{"formula": "InSe", "sg": "R3m", "case": "nanosheet, 3 layers thick", "xc": "TPSS", "CBM depth below vacuum [eV]": 4.59, "expt.": "InSe (layered, R3m): electron affinity = 4.45 eV (few layers)"}
{"formula": "WNbSSe3", "sg": "P3m1", "xc": "rev-vdW-DF2", "density of states N(E) averaged over approximately EF ± 0.4 eV [states/eV per atom]": 0.426}
{"formula": "BiSbTe4", "sg": "C2/m", "case": "(010)-oriented surface, 9.2 Å slab", "xc": "PET-OMAD-S (machine-learned potential)", "E_surf [J/m2]": 0.25}
{"formula": "B20 RhGe", "xc": "GGA-PBEsol", "volume per atom [Å3/atom]": 14.4, "expt.": "RhGe (Pnma): volume = 15.01 Å³/atom (diffraction)"}